Computed values

orthorhombic BaPbTi₂O₆ (Amm2, orthorhombic) (under 5 GPa pressure) was studied in HSE06, where its computed direct gap Eg,dir equals 3.451 eV.

Ba4Zn2Al (R-3m) was studied in GGA-PBEsol, where its elastic stiffness constant C33 equals 34.11 GPa, its elastic stiffness constant C44 equals 11.76 GPa, its polycrystalline Poisson's ratio ν (Hill average) equals 0.234, its longitudinal acoustic velocity (polycrystalline average) equals 2.658 km s⁻¹, its vt (polycrystal) equals 1.566 km s⁻¹ and its θD from the mean sound velocity equals 155.5 K.

trigonal LuAgMo₂O₈ (P3̄m1, trigonal) (under 5 GPa pressure) was studied in r2SCAN+SOC, where its electron effective mass m* equals 1.97 mₑ.

C8H12N4 (P-1) (+1.2% uniaxial strain along [001]) was studied in HSE06+D3, where its electron effective mass m* equals 3.17 mₑ.

Within HSE06@PBE, monoclinic ordered Sn₀.₅Ge₀.₅Se (Pm, monoclinic) is found to have a computed direct gap Eg,dir of 1.353 eV.

Within LDA, orthorhombic ScAgAlSn (Pmmm, orthorhombic) is found to have a bulk modulus K of 97 GPa.

Ge3Si6C (Imm2) was studied in r²SCAN, where its computed direct gap Eg,dir equals 0.230 eV.

anticotunnite magnesium silicide (-1.6% axial strain in the [001] direction) was studied in r²SCAN, where its electronic DOS in a window of about ±0.4 eV centered on the Fermi energy equals 0.153 states/eV per atom, its E_strain equals 2.055 meV atom⁻¹ and its σ (uniaxial, tension positive) equals -2.102 GPa.

orthorhombic NdIr₂Cd (Pmma, orthorhombic) was studied in HSE06, where its electronic DOS in a window of about ±0.2 eV centered on the Fermi energy equals 0.513 states/eV per atom.

tetragonal NpFe₂Si₂ (I4/mmm, tetragonal) was studied in LDA, where its magnetic moment equals 0.00 μB/atom.

Sc2GaSb (Cmcm) (-2.4% uniaxial strain along [001]) was studied in HSE06, where its computed energy band gap equals 0.00 eV.

Within GGA-PBEsol, tetragonal LiMnAs (P4/nmm, tetragonal) ((100)-plane biaxial strain: -0.5%) is found to have a maximum site-projected spin moment of 3.418 Bohr magnetons, an E_strain of 0.366 meV atom⁻¹ and a ⟨σ∥⟩ (tension positive) of -0.569 GPa. Experimentally, LiMnAs (P4/nmm) has an ordered moment of 3.72 μB (for Mn, at 1.6 K, by neutron diffraction, on a powder).